DFT results

r²SCAN predicts that rock-salt ZrN has a phonon-limited electrical resistivity at 300 K in the lowest-resistivity direction of 14.45 uOhm cm, a maximum-to-minimum directional resistivity ratio of 1.00, a phonon-limited resistivity at 77 K from the Ziman formula (r2SCAN) of 1.39 uOhm cm, a r2SCAN phonon-limited TCR at 300 K of 0.42 % per K, an electron transport lifetime τtr at 300 K (Drude model, r2SCAN) of 4.3 fs and an unscreened plasma frequency ωp from the r²SCAN functional of 8.90 eV. In experiments on ZrN (Fm-3m), the plasma energy is 7.66 eV (film, 295 K, Drude-Lorentz fit to published optical spectra).

GGA-PBEsol predicts that TiCuGa2 (space group P4/mmm) has a phonon-limited electrical resistivity at 300 K in the lowest-resistivity direction of 9.71 uOhm cm, a maximum-to-minimum directional resistivity ratio of 1.49, a ρph(77 K) from Ziman's resistivity formula of 1.69 uOhm cm, a phonon-limited temperature coefficient of resistivity α (300 K) of 0.37 % per K, an electron mean free time in the Drude model at 300 K of 18.0 fs and a ħω_p (PBEsol) of 4.67 eV.

GGA-PBEsol predicts that BaIr2Al9 (space group P6/mmm) has a phonon-limited electrical resistivity at 300 K in the lowest-resistivity direction of 15.95 uOhm cm, a maximum-to-minimum directional resistivity ratio of 1.82, a ρph(77 K) from Ziman's resistivity formula of 3.62 uOhm cm, a phonon-limited temperature coefficient of resistivity α (300 K) of 0.37 % per K, an electron mean free time in the Drude model at 300 K of 21.3 fs and a ħω_p (PBEsol) of 3.18 eV.

GGA-PBEsol gives InPdLi2 (space group F-43m, cubic) a phonon-limited electrical resistivity at 300 K in the lowest-resistivity direction of 8.23 uOhm cm, a maximum-to-minimum directional resistivity ratio of 1.00, a ρph(77 K) from Ziman's resistivity formula of 1.46 uOhm cm, a phonon-limited temperature coefficient of resistivity α (300 K) of 0.366 % per K, an electron mean free time in the Drude model at 300 K of 11.4 fs and a ħω_p (PBEsol) of 7.22 eV.

GGA-PBEsol gives AlSc3N (space group Pm-3m, cubic) a phonon-limited electrical resistivity at 300 K in the lowest-resistivity direction of 20.22 uOhm cm, a maximum-to-minimum directional resistivity ratio of 1.00, a ρph(77 K) from Ziman's resistivity formula of 1.55 uOhm cm, a phonon-limited temperature coefficient of resistivity α (300 K) of 0.42 % per K, an electron mean free time in the Drude model at 300 K of 25.6 fs and a ħω_p (PBEsol) of 3.08 eV.

GGA-PBEsol gives TaH (space group P3_121, trigonal) a phonon-limited electrical resistivity at 300 K in the lowest-resistivity direction of 12.05 uOhm cm, a maximum-to-minimum directional resistivity ratio of 1.03, a ρph(77 K) from Ziman's resistivity formula of 2.11 uOhm cm, a phonon-limited temperature coefficient of resistivity α (300 K) of 0.37 % per K, an electron mean free time in the Drude model at 300 K of 12.0 fs and a ħω_p (PBEsol) of 5.76 eV.

r²SCAN gives ZrIn (space group P4/mmm) a phonon-limited electrical resistivity at 300 K in the lowest-resistivity direction of 12.18 uOhm cm, a maximum-to-minimum directional resistivity ratio of 2.51, a phonon-limited resistivity at 77 K from the Ziman formula (r2SCAN) of 2.62 uOhm cm, a r2SCAN phonon-limited TCR at 300 K of 0.36 % per K, an electron transport lifetime τtr at 300 K (Drude model, r2SCAN) of 12.6 fs and an unscreened plasma frequency ωp from the r²SCAN functional of 5.05 eV.

GGA-PBEsol gives Ca2MgPd2 (space group Immm) a phonon-limited electrical resistivity at 300 K in the lowest-resistivity direction of 5.79 uOhm cm, a maximum-to-minimum directional resistivity ratio of 1.45 and a resistivity of a square wire of width 8 nm at 300 K of 17.2 uOhm cm.

GGA-PBEsol predicts that VMnCo3Sn (space group P3m1) has a phonon-limited electrical resistivity at 300 K in the lowest-resistivity direction of 31.97 uOhm cm, a mean spin polarisation of the phonon-limited current of 100 %, a magnitude of the average transport spin polarization (electron–phonon scattering only) of 100 % and a maximum spin polarization of the phonon-limited current over all directions of 100 %.

GGA-PBEsol gives B19 CdAu a phonon-limited electrical resistivity at 300 K in the lowest-resistivity direction of 5.55 uOhm cm, a maximum-to-minimum directional resistivity ratio of 1.21, a ρph(77 K) from Ziman's resistivity formula of 1.45 uOhm cm, a phonon-limited temperature coefficient of resistivity α (300 K) of 0.34 % per K, an electron mean free time in the Drude model at 300 K of 10.1 fs and a ħω_p (PBEsol) of 8.79 eV.

GGA-PBEsol gives Li4H (space group Pm-3m, cubic) a phonon-limited electrical resistivity at 300 K in the lowest-resistivity direction of 38.43 uOhm cm, a maximum-to-minimum directional resistivity ratio of 1.00, a ρph(77 K) from Ziman's resistivity formula of 2.43 uOhm cm, a phonon-limited temperature coefficient of resistivity α (300 K) of 0.48 % per K, an electron mean free time in the Drude model at 300 K of 8.5 fs and a ħω_p (PBEsol) of 3.87 eV.

r²SCAN predicts that AcGe3 (space group P63/mmc) has a phonon-limited electrical resistivity at 300 K in the lowest-resistivity direction of 15.42 uOhm cm.

r²SCAN gives Nb2Te (space group P4/nmm, tetragonal) a phonon-limited electrical resistivity at 300 K in the lowest-resistivity direction of 132.34 uOhm cm, a maximum-to-minimum directional resistivity ratio of 3.99, a phonon-limited resistivity at 77 K from the Ziman formula (r2SCAN) of 31.79 uOhm cm, a r2SCAN phonon-limited TCR at 300 K of 0.35 % per K, an electron transport lifetime τtr at 300 K (Drude model, r2SCAN) of 5.0 fs and an unscreened plasma frequency ωp from the r²SCAN functional of 2.35 eV.

GGA-PBEsol predicts that Ga2Zn2Ca (space group I4/mmm, tetragonal) has a phonon-limited electrical resistivity at 300 K in the lowest-resistivity direction of 9.39 uOhm cm, a maximum-to-minimum directional resistivity ratio of 1.42 and a resistivity of a square wire of width 8 nm at 300 K of 21.0 uOhm cm.

GGA-PBEsol predicts that antiperovskite La3AlN (space group Pm-3m) has a phonon-limited electrical resistivity at 300 K in the lowest-resistivity direction of 32.25 uOhm cm, a maximum-to-minimum directional resistivity ratio of 1.00, a ρph(77 K) from Ziman's resistivity formula of 5.76 uOhm cm, a phonon-limited temperature coefficient of resistivity α (300 K) of 0.361 % per K, an electron mean free time in the Drude model at 300 K of 10.6 fs and a ħω_p (PBEsol) of 3.78 eV.

GGA-PBEsol gives ZrNiSiH (space group P3m1) a phonon-limited electrical resistivity at 300 K in the lowest-resistivity direction of 26.35 uOhm cm, a maximum-to-minimum directional resistivity ratio of 1.51, a ρph(77 K) from Ziman's resistivity formula of 4.78 uOhm cm, a phonon-limited temperature coefficient of resistivity α (300 K) of 0.40 % per K, an electron mean free time in the Drude model at 300 K of 6.5 fs and a ħω_p (PBEsol) of 4.72 eV.

r²SCAN predicts that Cu2MgLa (space group P6_3/mmc, hexagonal) has a phonon-limited electrical resistivity at 300 K in the lowest-resistivity direction of 28.72 uOhm cm, a maximum-to-minimum directional resistivity ratio of 2.36, a phonon-limited resistivity at 77 K from the Ziman formula (r2SCAN) of 7.11 uOhm cm, a r2SCAN phonon-limited TCR at 300 K of 0.35 % per K, an electron transport lifetime τtr at 300 K (Drude model, r2SCAN) of 7.2 fs and an unscreened plasma frequency ωp from the r²SCAN functional of 4.36 eV.

GGA-PBEsol predicts that Ti2ScN3 (space group P-3m1, trigonal) has a phonon-limited electrical resistivity at 300 K in the lowest-resistivity direction of 19.05 uOhm cm, a maximum-to-minimum directional resistivity ratio of 1.44 and a resistivity of a square wire of width 8 nm at 300 K of 29.8 uOhm cm.

GGA-PBEsol predicts that NiWP2 (space group P6_3/mmc, hexagonal) has a phonon-limited electrical resistivity at 300 K in the lowest-resistivity direction of 20.06 uOhm cm, a maximum-to-minimum directional resistivity ratio of 1.09 and a resistivity of a square wire of width 8 nm at 300 K of 38.6 uOhm cm.

r²SCAN predicts that ThAsS (space group P4/nmm) has a phonon-limited electrical resistivity at 300 K in the lowest-resistivity direction of 25.36 uOhm cm.

GGA-PBEsol predicts that InHf2C MAX phase (space group P6_3/mmc, hexagonal) has a phonon-limited electrical resistivity at 300 K in the lowest-resistivity direction of 8.99 uOhm cm, a maximum-to-minimum directional resistivity ratio of 4.93, a ρph(77 K) from Ziman's resistivity formula of 1.90 uOhm cm, a phonon-limited temperature coefficient of resistivity α (300 K) of 0.38 % per K, an electron mean free time in the Drude model at 300 K of 24.2 fs and a ħω_p (PBEsol) of 4.06 eV.

GGA-PBEsol predicts that PdPtTe2 (space group R3m) has a phonon-limited electrical resistivity at 300 K in the lowest-resistivity direction of 12.65 uOhm cm, a maximum-to-minimum directional resistivity ratio of 1.92, a ρph(77 K) from Ziman's resistivity formula of 3.18 uOhm cm, a phonon-limited temperature coefficient of resistivity α (300 K) of 0.34 % per K, an electron mean free time in the Drude model at 300 K of 8.1 fs and a ħω_p (PBEsol) of 6.32 eV.

GGA-PBEsol predicts that Ni2Ac2I (space group R-3m, rhombohedral) has a phonon-limited electrical resistivity at 300 K in the lowest-resistivity direction of 48.94 uOhm cm, a maximum-to-minimum directional resistivity ratio of 2.79, a ρph(77 K) from Ziman's resistivity formula of 12.56 uOhm cm, a phonon-limited temperature coefficient of resistivity α (300 K) of 0.35 % per K, an electron mean free time in the Drude model at 300 K of 12.9 fs and a ħω_p (PBEsol) of 2.47 eV.

GGA-PBEsol predicts that BiY2Po (space group R-3m, rhombohedral) has a phonon-limited electrical resistivity at 300 K in the lowest-resistivity direction of 28.68 uOhm cm, a maximum-to-minimum directional resistivity ratio of 1.12, a ρph(77 K) from Ziman's resistivity formula of 6.04 uOhm cm, a phonon-limited temperature coefficient of resistivity α (300 K) of 0.35 % per K, an electron mean free time in the Drude model at 300 K of 9.4 fs and a ħω_p (PBEsol) of 4.19 eV.

r²SCAN predicts that Tc2Ti4C5 (space group P-3m1, trigonal) has a phonon-limited electrical resistivity at 300 K in the lowest-resistivity direction of 60.21 uOhm cm, a maximum-to-minimum directional resistivity ratio of 1.46, a phonon-limited resistivity at 77 K from the Ziman formula (r2SCAN) of 8.31 uOhm cm, a r2SCAN phonon-limited TCR at 300 K of 0.395 % per K, an electron transport lifetime τtr at 300 K (Drude model, r2SCAN) of 7.8 fs and an unscreened plasma frequency ωp from the r²SCAN functional of 3.06 eV.

GGA-PBEsol gives Al2Be2Cu2Co3 (space group I4mm, tetragonal) a phonon-limited electrical resistivity at 300 K in the lowest-resistivity direction of 5.76 uOhm cm, a maximum-to-minimum directional resistivity ratio of 1.82, a ρph(77 K) from Ziman's resistivity formula of 0.69 uOhm cm, a phonon-limited temperature coefficient of resistivity α (300 K) of 0.41 % per K, an electron mean free time in the Drude model at 300 K of 37.2 fs and a ħω_p (PBEsol) of 4.41 eV.

GGA-PBEsol predicts that PtPdMg2 (space group P4/mmm, tetragonal) has a phonon-limited electrical resistivity at 300 K in the lowest-resistivity direction of 2.68 uOhm cm, a maximum-to-minimum directional resistivity ratio of 1.51, a ρph(77 K) from Ziman's resistivity formula of 0.64 uOhm cm, a phonon-limited temperature coefficient of resistivity α (300 K) of 0.36 % per K, an electron mean free time in the Drude model at 300 K of 35.6 fs and a ħω_p (PBEsol) of 6.30 eV.

GGA-PBEsol predicts that Al3PdLa (space group I4mm, tetragonal) has a phonon-limited electrical resistivity at 300 K in the lowest-resistivity direction of 23.23 uOhm cm, a maximum-to-minimum directional resistivity ratio of 1.47, a ρph(77 K) from Ziman's resistivity formula of 4.21 uOhm cm, a phonon-limited temperature coefficient of resistivity α (300 K) of 0.37 % per K, an electron mean free time in the Drude model at 300 K of 10.5 fs and a ħω_p (PBEsol) of 4.24 eV.

GGA-PBEsol gives TiSb2 (space group I4/mcm) a phonon-limited electrical resistivity at 300 K in the lowest-resistivity direction of 33.69 uOhm cm, a maximum-to-minimum directional resistivity ratio of 1.54, a ρph(77 K) from Ziman's resistivity formula of 6.85 uOhm cm, a phonon-limited temperature coefficient of resistivity α (300 K) of 0.37 % per K, an electron mean free time in the Drude model at 300 K of 42.3 fs and a ħω_p (PBEsol) of 1.62 eV.

GGA-PBEsol gives YBC (space group Cmcm) a phonon-limited electrical resistivity at 300 K in the lowest-resistivity direction of 19.53 uOhm cm, a maximum-to-minimum directional resistivity ratio of 1.54, a ρph(77 K) from Ziman's resistivity formula of 1.61 uOhm cm, a phonon-limited temperature coefficient of resistivity α (300 K) of 0.47 % per K, an electron mean free time in the Drude model at 300 K of 15.6 fs and a ħω_p (PBEsol) of 3.62 eV.

GGA-PBEsol gives OsWTa2 (space group P4/mmm, tetragonal) a phonon-limited electrical resistivity at 300 K in the lowest-resistivity direction of 10.18 uOhm cm, a maximum-to-minimum directional resistivity ratio of 1.09, a ρph(77 K) from Ziman's resistivity formula of 1.58 uOhm cm, a phonon-limited temperature coefficient of resistivity α (300 K) of 0.36 % per K, an electron mean free time in the Drude model at 300 K of 22.6 fs and a ħω_p (PBEsol) of 4.55 eV.

GGA-PBEsol predicts that RuCaBH (space group P4/nmm, tetragonal) has a phonon-limited electrical resistivity at 300 K in the lowest-resistivity direction of 40.05 uOhm cm, a maximum-to-minimum directional resistivity ratio of 7.47, a ρph(77 K) from Ziman's resistivity formula of 6.93 uOhm cm, a phonon-limited temperature coefficient of resistivity α (300 K) of 0.41 % per K, an electron mean free time in the Drude model at 300 K of 16.5 fs and a ħω_p (PBEsol) of 2.30 eV.